First-principles data

| Compound | Space group | Case | Functional | Remark | Volume per atom [A^3/atom] | lab value |
|---|---|---|---|---|---|---|
| 1T-titanium(IV) selenide | No. 164 | [11-20] axis strained uniaxially by +0.75% | r²SCAN+D3(BJ) | - | 21.9 | unstrained TiSe2 (P-3m1): volume = 21.60 Å³/atom (diffraction) |
| ordered Hf0.5Zr0.5Ga | No. 5 | - | DFT (r2SCAN) | - | 18.8 | - |
| K2NaLaF6 | P4/mbm | - | MS1 | - | 18.6 | - |
| Ru2CuAl4 | No. 139 | - | DFT-PBEsol | - | 14.1 | - |
| Mg4Ta2O9 | P3 | - | SevenNet-l3i5 (machine-learned potential) | - | 11.4 | Mg4Ta2O9 (P-3c1): volume = 10.82 Å³/atom (diffraction) |
| WTiSi2 | No. 31 | -3.6% biaxial strain parallel to (010) | DFT (LDA) | - | 13.6 | - |
| calcium metastannate (CaSnO3) | No. 127 | - | DFT (r2SCAN) | - | 12.6 | CaSnO3 (Pm-3m): volume = 10.97 Å³/atom (diffraction) |
| ZrCu2Pb | P63/mmc | - | MACE-MPA-0 (machine-learned potential) | - | 17.9 | - |
| CsAg2CdF5 | No. 71 | - | PET-MAD-S 1.6 (machine-learned potential) | - | 17.4 | - |
| C36H30N4 | No. 2 | - | rVV10 | - | 9.5 | volume = 10.29 Å³/atom (296 K, diffraction) |
| RuNi3Cu3Al | No. 160 | - | SevenNet-0 (machine-learned potential) | - | 12.0 | - |
| C6H22N2O6P2 | No. 14 | - | rVV10 | - | 8.2 | volume = 8.55 Å³/atom (183 K, diffraction) |
| Cr3Ge | No. 225 | - | PET-OMat-S (machine-learned potential) | - | 12.8 | - |
| KAu2AsO4 | No. 23 | - | DFT (r2SCAN) | - | 17.2 | - |
| Co4P4Se3S | No. 146 | - | hybrid DFT (HSE06) | - | 14.0 | - |
| silicon(IV) oxide (SiO2) | No. 182 | - | rigid-ion Morse (force field) | doubtful | 17.0 | SiO2 (P3221): volume = 12.56 Å³/atom (298 K, diffraction) |
| Ni7Pd2 | No. 162 | - | EAM (force field) | - | 11.9 | - |
| Ti10B5CSi4 | No. 6 | [100] axis strained uniaxially by +0.5% | PET-MAD-S 1.6 (machine-learned potential) | - | 13.3 | - |
| CsClF | No. 139 | - | SevenNet-0 (machine-learned potential) | - | 30.1 | - |
| U2OsC2 | I4/mmm | - | DFT (LDA) | - | 14.2 | - |
| PbS | I4/mmm | - | r²SCAN+rVV10 | - | 26.3 | PbS (Fm-3m): volume = 25.98 Å³/atom (200 K, diffraction) |
| Zn3V2O8 | R-3m | +2% biaxial strain in the (0001) plane | MACE-MPA-0 (machine-learned potential) | - | 12.0 | - |
| TaW2Cu | No. 225 | - | EAM (force field) | - | 15.5 | - |
| Hg4SSeTe2 | No. 1 | - | DFT-PBEsol | - | 30.8 | - |